Calculated properties

Sc4Ni5Zn in P4/mmm, (110) surface, 6.6 Å film
functional: PBEsol
E_vac − EF: 3.87 eV

Hg6AsP3Cl4 in P1
functional: PET-OMat-S (machine-learned potential)
remark: doubtful: it includes the strain energy of another functional's geometry
enthalpy of mixing ΔH_mix from the P-1 end members Hg3As2Cl2 and Hg3P2Cl2: 2.242 meV/atom

ordered Hg0.5Zn0.5S in R3m, neutral V(S) defect (next to 1 Hg and 3 Zn), supercell size: 28 atoms
functional: GW (G₀W₀@r2SCAN)
calculated maximum gap around the Fermi energy: 1.634 eV
calculated E_LUMO − E_HOMO: 1.634 eV

As1 Ge2 Pd6 in P-62m, (10-10) facet, 17.8 Å slab
functional: HSE06
D(E) averaged from about 0.2 eV below to about 0.2 eV above EF: 0.176 states/eV per atom

La8 P1 Sn5 in I-4, neutral V(La) defect (9-fold site), supercell size: 28 atoms
functional: r2SCAN+SOC
D(E) averaged from about 0.4 eV below to about 0.4 eV above EF: 0.535 states/eV per atom

Fe4 Mg1 Ti1 in F-43m, Mn(Ti) defect, 1/4 substitution
functional: r2SCAN+rVV10
remark: doubtful
D(E) averaged from about 0.4 eV below to about 0.4 eV above EF: 0.807 states/eV per atom
spin polarisation near the Fermi level: -44.72 %
total magnetic moment per cell: 36.31 μ_B
largest on-site spin moment: 3.812 μ_B

Ba1 Ge6 in P21/m
functional: PBEsol
D(E) averaged from about 0.4 eV below to about 0.4 eV above EF: 0.315 states/eV per atom

CaLa2Ag6 in P6/mmm, (10-10) surface, 14.3 Å film
functional: r2SCAN
surface energy: 1.00 J m⁻²

scheelite-type CaMoO4 in I41/a, Ta substituting for Mo, 1 in 8
functional: HSE06
remark: doubtful: the run may have ended in a false, metastable or unconverged electronic or spin state
calculated maximum gap around the Fermi energy: 4.207 eV
calculated E_LUMO − E_HOMO: 0.000 eV
largest on-site spin moment: 0.162 μ_B
lab value: undoped CaMoO4 (tetragonal scheelite, I41/a): band gap = 4.5 eV (single crystal, optical absorption)

Fe2PtPd in P2/m, Ni substituting for Pt, 1 in 8
functional: r2SCAN
D(E) averaged from about 0.4 eV below to about 0.4 eV above EF: 0.610 states/eV per atom
spin polarisation near the Fermi level: -59.27 %
total magnetic moment per cell: 56.81 μ_B
largest on-site spin moment: 3.304 μ_B

Al4 Ir5 Mo1 in P4/mmm, (101) facet, 8.6 Å slab
functional: r2SCAN
E_vac − EF: 4.06 eV

Al5 Pd1 Y1 in P4/mmm
functional: LDA
D(E) averaged from about 0.4 eV below to about 0.4 eV above EF: 0.323 states/eV per atom